First-principles data

| compound | space group | case | functional | remark | result | lab value |
|---|---|---|---|---|---|---|
| Ga2 Ge1 Te4 | R-3m, #166 | - | PET-MAD-S 1.6 (machine-learned potential) | - | E<sub>f</sub> -0.03 eV/atom | - |
| orthorhombic LaBCO | - | +3% biaxial strain in the (001) plane | PBE | doubtful | D(E) averaged from about 0.4 eV below to about 0.4 eV above E<sub>F</sub> 0.437 states/eV per atom | - |
| Co1 Rh1 Ru2 | Pmm2, #25 | - | LDA | not the ground state; doubtful: it includes the strain energy of another functional's geometry | E<sub>f</sub> 0.08 eV/atom | - |
| Au1 Ga1 Ge1 Te4 | Ama2, #40 | - | PBEsol | doubtful: it includes the strain energy of another functional's geometry | E<sub>f</sub> 0.04 eV/atom | - |
| Cd2 Mg2 S3 Te1 | P3m1, #156 | - | r2SCAN | - | m<sub>e</sub>* 0.20 m₀ | - |
| LiBO2 | P21/c | - | LDA | - | theoretical E<sub>gap</sub> 5.46 eV | optical gap 7.56 eV (vacuum-UV transmission cutoff) |
| ordered W<sub>0.5</sub>Mo<sub>0.5</sub>S<sub>2</sub> | - | freestanding sheet, on the lattice of WMoSe4 | LAK | - | ionization potential 5.83 eV | - |
| Mg1 Pb2 S2 Se1 | P3m1, #156 | - | PET-MAD-S 1.6 (machine-learned potential) | - | elastic stiffness coefficient c<sub>44</sub> 39.36 GPa | - |
| Cr2 N2 Nb1 Ta1 | P4mm, #99 | - | r2SCAN | doubtful: it includes the strain energy of another functional's geometry | E<sub>f</sub> -0.82 eV/atom | - |
| MnSO4 | Cmcm | +1.5% biaxial strain in the (100) plane | PBE | - | m<sub>e</sub>* 2.01 m₀ | - |
| Fe2 O5 Si1 | Cmc2<sub>1</sub>, #36 | - | PBE+U | - | atomic volume 10.8 Å3/atom | - |
| Ga4Al3As7 | R3m | R3m order with 43% unlike pairs | PBEsol | - | theoretical lowest direct band-gap energy E<sub>dir</sub> 0.764 eV | - |
| Bi1 O6 Pb2 Ta1 | P4/mmm, #123 | - | PBE | - | E<sub>f</sub> -1.51 eV/atom | - |
| SnO2 | P42/nmc | - | HSE06 | - | theoretical lowest direct band-gap energy E<sub>dir</sub> 2.301 eV | SnO2 (P42/mnm): band gap 3.6 eV (300 K, optical) |
| N2 Sr1 Zn2 | P2/m, #10 | +1.6% uniaxial strain along [100] | rev-vdW-DF2 | - | D(E) averaged from about 0.2 eV below to about 0.2 eV above E<sub>F</sub> 0.213 states/eV per atom; energy relative to the unstrained structure 1.222 meV per atom; uniaxial stress (tension positive) 1.411 GPa | - |
| Al1 N4 Sc2 Y1 | I-4m2, #119 | - | revPBE | - | theoretical E<sub>gap</sub> 0.41 eV | - |
| Ga1 In1 Se3 | P6<sub>3</sub>/mmc, #194 | on the lattice of InGaS3 | PBE | doubtful | D(E) averaged from about 0.2 eV below to about 0.2 eV above E<sub>F</sub> 0.023 states/eV per atom | - |
| Co1 Gd3 Ni1 | C2/m, #12 | - | PBE+U | - | magnetic moment 4.44 μB/atom | net moment 4.42 μB/atom (in a field of 70 kOe, at 5 K, by magnetisation measurements, on a polycrystal) |
| Rh2O3(II)-type diindium trioxide | - | - | PBE | - | atomic volume 12.8 Å3/atom | In2O3 (R-3c): volume 12.61 Å³/atom (diffraction) |
| ordered Sc<sub>0.5</sub>In<sub>0.5</sub>N | P3m1, #156 | - | PBEsol | - | m<sub>e</sub>* 0.20 m₀ | - |
| CoCO<sub>3</sub> (cobaltous carbonate) | R-3c, #167 | - | PBEsol | - | magnetic moment 0.60 μB/atom | - |
| Hf1 N8 Sn5 | I-4, #82 | - | PBE | doubtful: it includes the strain energy of another functional's geometry | E<sub>f</sub> 0.00 eV/atom | - |
| BN (boron nitride) | P-6m2, #187 | - | rev-vdW-DF2 | - | ρ 2.331 g cm⁻³; average distance from each atom to its closest neighbor 1.449 angstrom; unit-cell parameter a 2.511 angstrom; cell parameter along the c axis 6.477 angstrom; shortest interatomic distance involving B 1.449 angstrom | a = 2.504, c = 6.661 Å (α, hexagonal); BN (hexagonal B12): density 2.25 g/cm³ (X-ray density) |
| B4 Co1 Fe3 | C222<sub>1</sub>, #20 | - | PBEsol | - | magnetic moment 0.52 μB/atom | - |